According to r2SCAN+rVV10, CaAuGa [#62] has a V/N of 21 Å³/atom. Measurements on CaAuGa (Pnma) find a volume of 21.31 Å³/atom (diffraction). At the optB86b-vdW level, Ba2N [R-3m] shows a V/N of 34 Å³/atom. Experimentally, it has a volume of 35.03 Å³/atom (293 K, diffraction). At the r2SCANh level, La₃Ga₃Al₂SnO₁₄ [#150] shows a V/N of 13 Å³/atom. At the r²SCAN level, BaMg2F6 [Pnma] shows a V/N of 14 Å³/atom. At the r2SCAN+rVV10 level, Ba₃Ge₂P₄ [#14] shows a V/N of 28 Å³/atom. At the HSE06 level, Cu₂SBr [#122] shows a V/N of 21 Å³/atom. At the r²SCAN level, Cr₃Ir₇ [#38] shows a V/N of 14 Å³/atom. According to r²SCAN, NiCu₇ [#225] has a V/N of 11 Å³/atom. At the revTPSS level, SrCoAl₄ [#51] shows a V/N of 18 Å³/atom. At the r²SCAN level, FeAl [P4/mmm] shows a V/N of 13 Å³/atom. When FeAl (Pm-3m) is measured, the volume is 12.32 Å³/atom (diffraction). According to HSE06+D3, K₂Na₃SiP₃ [#62] has a V/N of 23 Å³/atom. As measured, it has a volume of 25.05 Å³/atom (diffraction). According to LDA, Li₄Pd₃ [#139] has a V/N of 12 Å³/atom.